Simulation summary

When ScInN2 (R-3m) is calculated with WC, the volume is 12.0 Å³/atom.
We ran r²SCAN on VPdGe (P-62m) (remark: not the ground state) and found that its density is 8.376 g/cm³, its mean distance to the nearest neighbour is 2.537 Å, its lattice constant a is 6.407 Å, its lattice constant c is 3.848 Å and its mean distance from the V site to its 11 nearest neighbours is 2.856 Å.
When SiO2 (P3221) is measured, the thermal conductivity is 6.2 W/(m K) (in the basal plane, at room temperature, by beam-offset frequency-domain thermoreflectance, on a single crystal). When unstrained SiO2 (P3221) is measured, the thermal conductivity is 10.4 W/(m K) (along c, 300 K, TPRC recommended value from measurements). When unstrained SiO2 (amorphous, vitreous silica) is measured, the thermal conductivity is 1.34 W/(m K) (300 K). When β-cristobalite SiO2 (I-42d) (-1% uniaxial strain along [110]) is calculated with PET-MAD-S 1.6+D3(BJ) (machine-learned potential), the mean lattice thermal conductivity at 300 K is 12.09 W/(m K), the lattice thermal conductivity across the c axis at 300 K is 12.62 W/(m K), the lattice thermal conductivity along the c axis at 300 K is 11.03 W/(m K) and the mean lattice thermal conductivity at 300 K with a single isotope of each element is 12.11 W/(m K).
We ran LDA on TaZn$_6$Al (P4/mmm) and found that its volume is 14.1 Å³/atom.
We ran HSE06 on V$_2$Sn (I4/mmm) (-2% (100) biaxial strain) and found that its density of states within about 0.2 eV of the Fermi level is 0.409 states/eV per atom, its mean Fermi velocity is 4.712 10⁵ m/s, its energy relative to the unstrained cell is 8.677 meV/atom and its mean in-plane stress, positive in tension is -5.057 GPa.
When PdCo2InSb (P3m1) is calculated with LDA, the formation energy is -0.14 eV/atom.
When RbKO (P42/mmc) is calculated with PBEsol, the bulk modulus is 29 GPa.
We ran r²SCAN on ordered Sn$_{0.125}$Ge$_{0.125}$Si$_{0.75}$ (R3m) and found that its volume is 22.0 Å³/atom.